Compound	Space group	Case	Functional	Remark	Result	expt.
CsKAgSb	Ama2	-	HSE06 hybrid DFT	-	theoretical band gap 1.71 eV	-
ordered Al₀.₅In₀.₅P₀.₂₅As₀.₂₅Sb₀.₅	Cm, No. 8	-1.5% uniaxial strain along [100]	HISS	-	theoretical band gap 0.83 eV	-
D019 Fe₃Ga	P6₃/mmc, No. 194	+1.6% uniaxial strain along [0001], other dimensions held	DFT (PBEsol)	-	mean distance to the nearest neighbour 2.470 Å; shortest distance from Fe to its first shell of neighbours 2.444 Å; longest distance from Fe to its first shell of neighbours 2.649 Å	-
GaAlAs2	R3m	-	HSE06 hybrid DFT	-	theoretical band gap 1.81 eV	-
Mg₃CaO₄ (magnesium calcium oxide)	Cmmm, No. 65	-	TASK	-	theoretical band gap 6.73 eV	-
Ba₂AuP (barium gold phosphide)	Fm3̄m, No. 225	-	DFT-LDA	without LO-TO splitting	highest zone-center phonon frequency 153 cm-1	-
CsRb3Pd2H8	P-4	-	r2SCAN meta-GGA	-	mean electron effective mass 0.99 m_e	-
CsCl-type cobalt monosilicide	Pm3̄m, No. 221	+1% uniaxial strain along [001], other dimensions held	DFT-LDA	without LO-TO splitting	highest zone-center phonon frequency 277 cm-1	unstrained CoSi (B20 cubic, P213): highest zone-centre phonon 423.4 cm⁻¹ (single crystal, 40 K, inelastic neutron scattering)
ZrNi₂Si₂ (zirconium nickel silicide)	I4/mmm, No. 139	+1.5% uniaxial strain along [001]	r2SCAN meta-GGA	-	resistivity times mean free path, ρλ (along c) 7.250 10⁻¹⁶ Ω m²	-
ordered Hf₀.₅Ti₀.₅B₂	P6/mmm, No. 191	1 + 1 superlattice	OFR2	doubtful: the average over energy may be far from the value at the Fermi level itself, and can even change the other way	density of states within about 0.4 eV of the Fermi level 0.127 states/eV per atom	-
intermetallic Pd₂Tl₃	P3̄m1, No. 164	-	HSE03	-	volume 22.4 Å³/atom	-
NbCo4Al5	P4/mmm	-	MACE-MPA-0 (machine-learned potential)	-	volume 12.6 Å³/atom	-
ordered In₀.₂₅Al₀.₇₅As₀.₅Sb₀.₅	R3m, No. 160	at 1.5 GPa	PET-OMAD-S (machine-learned potential)	-	volume 26.6 Å³/atom	-
Zr8MgAl	P4/m	-	DFT (PBEsol)	-	volume 21.5 Å³/atom	-
Au₂GeSb	R3̄m, No. 166	-	PET-OMAD-S (machine-learned potential)	doubtful: it relaxed to a cell whose proportions differ from the given one's by over 8%; without LO-TO splitting	highest zone-center phonon frequency 148 cm-1	-
YCuSe₂ (yttrium copper selenide)	R3̄m, No. 166	-	DFT-LDA	-	mean electron effective mass 0.58 m_e	-